DFT results

r2SCAN+D3(BJ) gives aluminium monoselenide (space group R3̄m) an elastic stiffness c44 of 8.42 GPa and an isotropic Poisson ratio (VRH) of 0.251.
WC predicts that K3NbSe2Te2 (space group Fmm2) (remark: doubtful: it includes the strain energy of another functional's geometry) has a ΔHf of -0.98 eV atom⁻¹.
LAK predicts that AlBiO₈V₂ (space group P1̄) (remark: doubtful) has a hole effective mass (harmonic mean over directions) of 1.543 m_0.
DFT-HSE06 predicts that RuSn₂ (space group I4/mcm) has a V/N of 19.3 Å³ per atom. In the lab, it shows a volume of 19.37 Å³/atom (diffraction).
BEEF-vdW predicts that CMn₆NSn₂ (space group C2/m) has a total magnetic moment per atom of 1.32 μB/atom.
SevenNet-0 (machine-learned potential) gives GaNOZn (space group Pmc2₁) a V/N of 12.1 Å³ per atom.
r2SCAN+SOC predicts that BaPtTi (101) (space group P4/nmm) (11.6 Å film) has a WF of 3.10 eV.
DFT-PBEsol predicts that CaMgO₁₀V₄ (space group Amm2) has a V/N of 13.3 Å³ per atom.
DFT (LDA) predicts that hexagonal lanthanum tribromide (0001) (space group P6₃/m) (20.0 Å film) has an EA of 3.77 eV.
HISS gives the (110) surface of MoO2 (space group Fm-3m) (8.7 Å film) a calculated band gap of 2.90 eV.
TASK gives the point defect Hf_Ga in chalcopyrite copper gallium ditelluride (space group I4̄2d) (1 in 8) a net magnetic moment of the simulation cell (spin only) of 0.995 μB and a largest single-site spin moment (m_max) of 0.629 μB.
vdW-DF3-opt2 gives the point defect Gaᵢ[0] in As₂GaLiO₇ (space group C2) (33-atom cell) a calculated maximum gap around the Fermi energy of 1.838 eV and a calculated E_LUMO − E_HOMO of 0.000 eV.
DFT-PBEsol predicts that Cs₂Pd₃S₄ (space group Fmmm) has a V/N of 25.9 Å³ per atom. As measured, Cs2Pd3S4 (C2/m) has a volume of 25.94 Å³/atom (diffraction).
DFT-HSE06 gives the point defect V_Nb[0] in NbPd₆Zn (space group P4/mmm) (32-atom cell, from the pure elements) (remark: doubtful: it includes the strain energy of another functional's geometry) an energy of formation of 4.24 eV.
DFT-PBEsol predicts that the point defect Nᵢ[0] in B₃Ba₄N₆Na (space group Im3̄m) (28-atom cell) has a net magnetic moment of the simulation cell (spin only) of 1 μB and a largest single-site spin moment (m_max) of 0.257 μB.
DFT-r2SCAN predicts that Lu substituting for Y in CaCu5-type YFe5 (space group P6/mmm) (1 in 6) has a lattice parameter a of 5.119 Å, a unit-cell parameter c of 3.931 Å, an average bond length at the dopant site (18 nearest neighbors) of 3.115 Å and a change in average atomic volume of -0.516 %.
SevenNet-l3i5 (machine-learned potential) gives AuPd₈Zn₂ (space group C2/m) a ΔHf of -0.26 eV atom⁻¹.
r2SCAN+rVV10 gives the point defect Zn_Al in orthorhombic silver aluminium oxide (1 in 8) an energy of substitution of 6.02 eV.
r2SCAN+D3(BJ)-ATM gives the point defect V_Al[0] in C15 ytterbium dialuminide (24-atom cell, Yb-rich) an energy of formation of 1.16 eV.
DFT-HSE06 predicts that CaPtSi (space group Pnma) has a near-Fermi-level density of states (DOS, window half-width ≈ 0.4 eV) of 0.346 states/eV per atom.
rVV10 predicts that In₇NiSe₈ (space group Cm) (far pair) (remark: doubtful: the cells may differ in a second way, such as a distortion that only some of them made, so their differences needn't come from the stated change) has an energy change ΔE on forming the pair from isolated defects of -0.087 eV.
SevenNet-0 (machine-learned potential) gives Hf10Pd5Pt (space group Cmmm) (close pair) an energy change ΔE on forming the pair from isolated defects of 0.030 eV.
PBEsol+SOC gives Ge₃U (111) (space group Pm3̄m) (4.8 Å film) a surface energy γ of 1.46 J/m2.
DFT-HSE06 gives AlFe₂ (space group I4₁/amd) (remark: doubtful: it includes the strain energy of another functional's geometry) a ΔHf of -0.16 eV atom⁻¹.